| Compound | Space group | System | Method | Remark | Result | experiment |
|---|---|---|---|---|---|---|
| ordered Ta$_{0.5}$Nb$_{0.5}$C | P4/mmm | - | TPSS | - | volume 11.2 A^3/atom | - |
| CN$_{3}$Ti$_{4}$ | Pm$\bar{3}$m | - | PBEsol | - | λ 0.528; electron mean free path at 300 K 5.402 nm | - |
| B1 AsY | - | - | SCAN | - | mean density of states in a window of roughly ±0.4 eV centred on E$_{F}$ 0.081 states/eV per atom | - |
| cubic CZr | - | pressure: 12 GPa | PET-OMAD-S (machine-learned potential) | without LO-TO splitting | maximum zone-center phonon frequency (no LO-TO splitting) 464 cm-1 | CZr (Fm-3m) at ambient pressure: zone-centre TO phonon 13 THz (zone-centre optical mode, TO and LO not distinguished) |
| Ga2PN | P-4m2 | - | PBEsol | - | C44 84.31 GPa; Voigt-Reuss-Hill Poisson ratio ν$_{VRH}$ 0.264; empirically estimated Vickers hardness 10.02 GPa; isotropic aggregate V$_{P}$ 6.442 km s⁻¹; aggregate shear-wave velocity V$_{S}$ 3.650 km s⁻¹; θ$_{D}$ from elastic constants 486.0 K | - |
| ordered MgSi$_{0.5}$Ge$_{0.5}$O$_{3}$ | R3 | - | PBEsol | - | mass density 4.381 g/cm^3; mean NN distance 1.853 Å; length of lattice vector a 4.860 Å; length of lattice vector c 13.64 Å; mean nearest-neighbour (NN) distance of germanium for a coordination number of 6 1.908 Å; mean nearest-neighbour (NN) distance of silicon for a coordination number of 6 1.811 Å | - |
| TiPt2Al | P4mm | - | PBEsol | - | volume 15.4 A^3/atom | - |
| AsGa | - | +2.25% shear, axes [110] and [001] | mBJ | - | average electron effective mass 0.08 m0 | unstrained AsGa (cubic, F-43m): electron mass 0.067 m_e (300 K) |
| ordered Mg$_{0.5}$Zn$_{0.5}$Se | P3m1 | -1% biaxial strain parallel to (0001) | PBEsol | - | strain perpendicular to the (0001) plane 0.771 % | - |
| wurtzite SZn | P6$_{3}$mc | pressure: 5 GPa | PBEsol | - | θ$_{D}$ from elastic constants 344.9 K | SZn (phase not stated) at ambient pressure: Debye temperature 306 K (298 K, from elastic constants, from room-temperature elastic constants) |
| MgO | - | -1% biaxial strain parallel to (001) | HSE06 | - | theoretical minimum vertical band gap 6.544 eV | unstrained MgO (rock-salt, Fm-3m): band gap 7.8 eV (approximate) |
| rock-salt CTa | Fm$\bar{3}$m | +1% biaxial strain parallel to (001) | r2SCAN | - | mean density of states in a window of roughly ±0.2 eV centred on E$_{F}$ 0.310 states/eV per atom; average Fermi velocity 9.808 10⁵ m/s; Drude ħω_p (rms average over x, y and z) 8.333 eV; ω$_{p}$ (basal plane) 8.319 eV; Drude plasma frequency for light polarized along c 8.363 eV; ρ × λ (directional average) 7.082 10⁻¹⁶ Ω m² | unstrained CTa (Fm-3m): plasma energy 7.9 eV (fit to optical phase data) |
| AgMgPdSn | F$\bar{4}$3m | - | optB88-vdW | - | E$_{f}$ -0.38 eV/atom | - |
| AlN | - | +0.5% biaxial strain parallel to (0001) | PBEsol | - | B$_{0}$ 196 GPa | unstrained AlN (wurtzite, P63mc): bulk modulus 208 GPa |
| scheelite-type O$_{4}$SrW | - | - | PBE | - | E$_{f}$ -2.67 eV/atom | formation enthalpy -393 kcal/mol (298 K) |
| AlCu$_{2}$Zr | Fm$\bar{3}$m | constrained to the ZrPd$_{2}$Al lattice | r2SCAN | - | mean density of states in a window of roughly ±0.2 eV centred on E$_{F}$ 0.322 states/eV per atom; average Fermi velocity 7.218 10⁵ m/s | - |